Calculated properties

MACE-MPA-0 (machine-learned potential) gives orthorhombic Zr₄In₂AlGa intermetallic [Cmmm] (1 + 1 superlattice) a mean atomic volume of 20.7 A^3/atom.

PBEsol+D3 predicts that RbCuC2 [P4/mmm] has a mean atomic volume of 23.9 A^3/atom. In the lab, it shows a volume of 24.47 Å³/atom (diffraction).

PET-OMat-S (machine-learned potential) predicts that monoclinic SnHf₆GeN₂ [C2/m] (2 + 2 superlattice) has a mean atomic volume of 17.0 A^3/atom.

MACE-MPA-0 (machine-learned potential) gives tetragonal NiAuSn₄ intermetallic [P4/mmm] a mean atomic volume of 23.7 A^3/atom.